First-principles data

Crystal, Space group, Case, Method, Remark, Result, expt.
EuCdGeSe4, "Ama2, orthorhombic", at the r2SCAN+rVV10 geometry, r²SCAN0, -, computed direct gap E_g^dir 2.54 eV, band gap = 2.25 eV (orthorhombic)
CsVO3, "Pbcm, orthorhombic", -, rVV10, -, ΔH_f -2.5 eV atom⁻¹, -
Bi4GeTe7, "P-3m1, trigonal", -, PBE0, -, unit-cell parameter a 4.360 Å; c-axis lattice parameter 25.331 Å, "a = 4.352, c = 23.925 Å (hexagonal)"
KEuSiS4, "P21, monoclinic", -, optB86b-vdW, -, computed energy band gap 0.0 eV, band gap = 1.72 eV
211 MAX phase V2AlC, -, -, DFT-PBEsol, "the same as without the splitting, since it is a metal in PBEsol", highest Γ phonon frequency (with NAC) 723 cm^-1, -
half-Heusler HfNiSn, F-43m, -, AM05, -, computed direct gap E_g^dir 1.11 eV, -
RbFeMo2O8, "P-3m1, trigonal", -, RPBE, the highest of several in any direction, wavenumber of the LO mode at the zone centre 918 cm^-1, -
wurtzite BeO, P63mc, -, optB88-vdW, -, ΔH_f -3.1 eV atom⁻¹, "formation enthalpy = -609.6 kJ/mol (wurtzite, 298 K)"